Computed values

GeSi4Te2 [R-3m]
functional: r²SCAN
net magnetic moment μ: 0.00 Bohr magnetons per atom

NaLi2NbSe4 [I-42m]
functional: r2SCAN+rVV10
net magnetic moment μ: 0.00 Bohr magnetons per atom

NiSi3P4 [I-42m]
functional: a learned potential, quasi-harmonic to first order, on a structure that the potential relaxed and DFT didn't
thermal expansion coefficient along the c axis at room temperature from a machine-learned potential: 3.8 10⁻⁶/K

Li3GaAl2O6 [C2/m]
functional: r²SCAN
formation enthalpy: -2.70 eV/atom

vanadium antimonate [Pmn21]
functional: PBEsol
theoretical Eg: 2.38 eV

CsGaSbBr7 [Pnma]
functional: r2SCAN+rVV10
crystal density: 4.20 g/cc
energy relative to the most stable decomposition products: 9 meV atom⁻¹
cohesive energy: 2.80 eV/atom

ordered In0.5Al0.5P [Pmc21]
functional: HSE06
theoretical Eg: 2.19 eV
observed: In0.5Al0.5P (alloy, F-43m): smallest direct gap 2.69 eV (film, 5 K)

ordered Ta0.5Nb0.5S3 [Pm]
functional: PBE
average volume per atom: 20.0 Å³ per atom

La8Pt3Au3 [R32]
functional: r²SCAN
net magnetic moment μ: 0.00 Bohr magnetons per atom

BaMgF4 [Cmc21]
functional: r2SCAN, of the electrons alone, at long wavelengths
refraction index: 1.492
birefringence: 0.028
observed: refractive index 1.4742 (single crystal, at 532 nm, greatest principal value, 298 K)

PdSeS [P212121], temperature: 300
functional: Boltzmann equation in PET-MAD, on a structure that the potential relaxed and DFT didn't
direction-averaged lattice thermal conductivity at room temperature from the phonon BTE with a machine-learning interatomic potential: 10.09 W/mK
average lattice thermal conductivity without isotope scattering at room temperature from the Boltzmann transport equation with a machine-learned interatomic potential: 10.45 W/mK
mean frequency-normalised phonon linewidth at room temperature from MLIP-based Boltzmann transport: 0.9 %
ratio of coherences' conductivity κC to total lattice thermal conductivity at room temperature (Boltzmann equation, machine-learned force field): 1 %
4ph share of the total scattering rate of heat-carrying phonons at room temperature (phonon BTE with an ML potential): 12 %
MFP below which phonons contribute 50% of κ_lat at room temperature (ML potential, BTE): 52.5 nm

Y2H2O [P-3m1]
functional: r²SCAN
electrical resistivity of a square nanowire 8 nm wide at room temperature (r2SCAN): 30.0 micro-ohm cm

1:2 ordered perovskite barium magnesium tantalate
functional: the Bethe-Salpeter equation (on r2SCAN's bands)
total oscillator strength f_tot of the first bright exciton: 1.41 per nm³
ΔEST: 220.6 meV
first bright exciton's oscillator strength in its most strongly absorbed polarisation: 2.1 per nm³
S1 exciton binding energy (BSE): 0.786 eV
energy of the first bright exciton relative to the lowest singlet exciton: 283 meV
E(first non-dark singlet) − E(S1): 118 meV

SrAl5 [P6/mmm]
functional: PBE
average volume per atom: 21.0 Å³ per atom

PbSn2GeS4 [R3m]
functional: r²SCAN
effective mass of electrons: 0.28 m_0

Au3TlBi2 [P-6m2]
functional: r²SCAN
crystal density: 12.99 g/cc
energy relative to the most stable decomposition products: 145 meV atom⁻¹
cohesive energy: 2.70 eV/atom
DOS(EF): 0.43 per eV per atom

NaBaNiH3 [P63/mmc]
functional: r²SCAN
average volume per atom: 14.4 Å³ per atom

K2Ge3O7 [C2/c]
functional: HSE06
theoretical Eg: 4.76 eV

YAgBi2 [P4/nmm]
functional: r2SCAN+rVV10
crystal density: 9.84 g/cc
energy relative to the most stable decomposition products: 36 meV atom⁻¹
cohesive energy: 3.69 eV/atom
DOS(EF): 0.36 per eV per atom

LiPdTe [F-43m]
functional: r²SCAN
r2SCAN plasma frequency: 5.62 eV
electrical resistivity of a square nanowire 8 nm wide at room temperature (r2SCAN): 32.0 micro-ohm cm
phonon-limited resistivity at 77 K from the Ziman formula (r2SCAN): 3.82 micro-ohm cm
r2SCAN relative temperature coefficient of the electron-phonon resistivity, d(ln ρ)/dT, at room temperature: 0.352 % per K
Drude momentum relaxation time at room temperature calculated with r²SCAN: 7.8 fs
resistivity ratio of the least conductive to the most conductive direction at the r2SCAN level: 1

SbPSe3 [R3m]
functional: r2SCAN+rVV10
net magnetic moment μ: 0.00 Bohr magnetons per atom

strontium gallium tantalate [I4/m]
functional: PBEsol
theoretical minimum direct energy gap: 4.15 eV

Ni3In2S2 [R-3m]
functional: r2SCAN+rVV10
width of the photon-energy range with indefinite permittivity: 0.00 eV
chroma in the L*a*b* color space: 4
lightness L*: 71
a* (CIE 1976 L*a*b*): -2
b* value: 3
minimum plasma frequency over polarization directions: 2.48 eV

Hg3As2O6 [P-31m]
functional: r²SCAN
average volume per atom: 19.3 Å³ per atom

Rh2H [P-4m2]
functional: PBEsol
crystal density: 11.21 g/cc
DOS(EF): 1.42 per eV per atom

CdNbO3 [I4122]
functional: r²SCAN
formation enthalpy: -2.23 eV/atom

CaLu2Te2Br4 [C2/m]
functional: DD-r2SCANH with spin-orbit coupling
theoretical Eg: 3.28 eV

Ba2NiPtO6 [P-3m1]
functional: r2SCAN+rVV10
net magnetic moment μ: 0.00 Bohr magnetons per atom

Li3Ni2Cu3 [P-62m]
functional: PET-OMat, Reuss's bound at 300 K (on a structure that the potential relaxed and DFT didn't)
KR (300 K, MLIP): 70 GPa

NaRhPbH6 [F-43m]
functional: r²SCAN
crystal density: 5.58 g/cc
energy relative to the most stable decomposition products: 33 meV atom⁻¹
cohesive energy: 2.75 eV/atom

KTi2OS2 [P4/mmm]
functional: r²SCAN
net magnetic moment μ: 0.00 Bohr magnetons per atom

ZrCoBi [F-43m]
functional: r2SCAN+rVV10
hole effective mass in the heaviest direction: 1.26 m_0
vertical energy spacing from the valence band edge to the next band below: 0.00 eV
smallest splitting between the lowest and next conduction bands near the conduction band minimum: 0.95 eV
smallest energy separation to the next band among states near the valence band maximum: 0.00 eV